Calculated properties

Within DFT-PBEsol, PdAu (R-3m) (-0.5% biaxial strain in the (0001) plane) is found to have a strain along the (0001) plane normal of 0.520 %.
SnPbO₂ (Cmc2₁) was studied in hybrid DFT (HSE06), where its theoretical Eg^dir equals 2.420 eV.
Within GFN1-xTB (tight binding), zinc-blende SiGe (F-43m) is found to have a relative energy vs. the Cm polymorph of 13.54 meV/atom.
ordered Ba₀.₅Sr₀.₅Hf₀.₅Ti₀.₅O₃ (Pmmm) (ε_[001] = -3%, uniaxial) was studied in DFT-PBEsol, where its distance from O to its farthest first-shell neighbor equals 2.049 angstrom and its average transverse strain equals 0.800 %.
SnCu₃ (P6₃/mmc) was studied in DFT-PBEsol, where its B0 equals 130 GPa. As measured, SnCu3 (Pmmn) has a bulk modulus of 113.8 GPa (ultrasonic pulse-echo).
Within DFT-PBEsol, Ta₂SrPbO₆ (P4/mmm) is found to have a cell volume per atom of 13.1 A^3/atom.
Within DFT (r2SCAN), Al₆NP₃Sb₂ (P3m1) is found to have a cell volume per atom of 21.4 A^3/atom.
ordered WS₀.₂₅Te₁.₇₅ (Pm) was studied in rev-vdW-DF2, where its formation enthalpy equals -0.15 eV atom⁻¹.
Within DFT (LDA), a nanosheet of MoSSe (in-plane strain: +1.5%, biaxial) (remark: doubtful) is found to have a valence band maximum below the vacuum level of 5.63 eV.
Within DFT-PBEsol, hexagonal rhenium diboride (ε_[11̄00] = -1%, uniaxial) (remark: without LO-TO splitting) is found to have a top zone-centre optical mode of 803 1/cm.
PbCu₂O₂ (C2/c) (-1.5% (001) biaxial strain) was studied in DFT-PBE (remark: doubtful), where its directional harmonic mean hole mass ⟨1/mh*⟩⁻¹ equals 1.414 m₀.
Within PBE+D4, ordered In₀.₂₅Ga₀.₇₅Te₀.₅Se₀.₅ (P3m1) is found to have a cell volume per atom of 28.2 A^3/atom.
Within PET-OMat-S+D3(BJ) (machine-learned potential), ordered W₀.₇₅Mo₀.₂₅SSe (Pmm2) (-2% (010) biaxial strain) is found to have a cell volume per atom of 18.1 A^3/atom.
Zn3SSeTe (P3m1) (-0.75% biaxial strain in the (0001) plane) was studied in DFT-PBE, where its lattice parameter along the a axis equals 4.066 angstrom, its cell parameter along the c axis equals 10.08 angstrom, its theoretical density equals 5.000 g/cc, its average nearest-neighbor distance equals 2.449 angstrom, its minimum first-shell distance around Zn equals 2.344 angstrom and its distance from Zn to its farthest first-shell neighbor equals 2.658 angstrom.
4H-germanium was studied in LAK, where its cell volume per atom equals 24.3 A^3/atom. Experimentally, Ge (Fd-3m) has a volume of 22.63 Å³/atom (diffraction).
Mg4HfZrO8 (C2/m) (on the lattice of Mg4HfTiO8) was studied in DFT (r2SCAN), where its average nearest-neighbor distance equals 1.996 angstrom and its average Zr-site bond length (6 nearest neighbors) equals 2.077 angstrom.
Within DFT (LDA), ZnCdMg₄O₆ (P2/m) is found to have a formation enthalpy of -2.31 eV atom⁻¹.
PbWO5 (Pc) was studied in DFT-PBE (remark: doubtful: the gap is so narrow that the bands may be inverted), where its effective mass of electrons equals 0.53 m₀.
A nanosheet of GaSbSe₃ was studied in RPBE (remark: doubtful: it includes the strain energy of another functional's geometry), where its formation enthalpy equals -0.25 eV atom⁻¹.
Within revTPSS, wurtzite tin monocarbide is found to have a cell volume per atom of 16.2 A^3/atom.
Within DFT-PBE, AuTe₂Cl (Cmcm) (ε_[100] = -0.5%, uniaxial) is found to have a cell volume per atom of 28.2 A^3/atom. Experimentally, unstrained AuTe2Cl (Cmcm) has a volume of 26.16 Å³/atom (diffraction).
Within DFT-PBE, AgNi2Sn (F-43m) is found to have a formation enthalpy of 0.09 eV atom⁻¹.
Within DFT-PBE, a nanosheet of HfTe₂ (hafnium(IV) telluride) is found to have an average nearest-neighbor distance of 2.898 angstrom, a height difference Δz between the highest and lowest atoms of 3.537 angstrom, a lattice parameter along the a axis of 3.977 angstrom and an average Te-site bond length (3 nearest neighbors) of 2.898 angstrom.
A nanosheet of SnPbSe₃ (+1.2% in-plane uniaxial strain perpendicular to the shortest lattice vector) was studied in LDA (VWN), where its electronic DOS in a window of about ±0.2 eV centered on the Fermi energy equals 0.380 states/eV per atom.
wurtzite GaN (P63mc) was studied in DFT-PBE, where its elastic stiffness constant C33 equals 353.8 GPa, its elastic stiffness constant C44 equals 89.24 GPa, its Voigt-Reuss-Hill Poisson ratio ν_VRH equals 0.245, its HV (empirical estimate) equals 15.77 GPa, its polycrystalline longitudinal sound velocity equals 7.238 km s⁻¹ and its aggregate shear-wave velocity VS equals 4.204 km s⁻¹. Experiment gives it a C33 of 398 GPa (single crystal, 300 K), a C44 of 105 GPa (single crystal, 300 K), a Poisson's ratio of 0.183 (298 K), a microindentation hardness of 10.2 GPa (wurtzite), a longitudinal speed of sound of 8 km/s (wurtzite) and a transverse speed of sound of 4.44 km/s (from the single-crystal elastic constants).
Al₃Rh (Pm3̄m) was studied in DFT (LDA), where its lowest ω_opt(Γ) (< 0 if imaginary) equals 142.4 1/cm.
PbCo (Pm3̄m) (lattice fixed to that of CoSn) was studied in PET-OMat-S (machine-learned potential), where its polycrystalline longitudinal sound velocity equals 3.578 km s⁻¹, its aggregate shear-wave velocity VS equals 1.231 km s⁻¹ and its Debye temperature (elastic) equals 166.4 K.
Within HSE06@PBE, ordered Mg₀.₅Cd₀.₅Al₀.₅Ga₁.₅Se₄ (R3m) is found to have a theoretical Eg^dir of 1.472 eV.
Within DFT (LDA), Ti₂HfN₂O (I4mm) is found to have a lattice parameter along the a axis of 3.048 angstrom, a cell parameter along the c axis of 12.87 angstrom, a theoretical density of 8.839 g/cc, an average nearest-neighbor distance of 2.078 angstrom, a minimum first-shell distance around O of 2.124 angstrom and a distance from O to its farthest first-shell neighbor of 2.224 angstrom.
Bi₂Ag₃SbS₆ (P3̄m1) was studied in SevenNet-l3i5 (machine-learned potential) (remark: without LO-TO splitting), where its top zone-centre optical mode equals 249 1/cm.
Within DFT-PBEsol, CoWP (Pnma) (+3% uniaxial strain along [010], other dimensions held) is found to have an average nearest-neighbor distance of 2.236 angstrom, a minimum first-shell distance around Co of 2.171 angstrom and a distance from Co to its farthest first-shell neighbor of 2.357 angstrom.
ordered CuGa₀.₅Al₀.₅O₂ (P2/m) (at 5 GPa) was studied in PBE+D3, where its cell volume per atom equals 10.4 A^3/atom.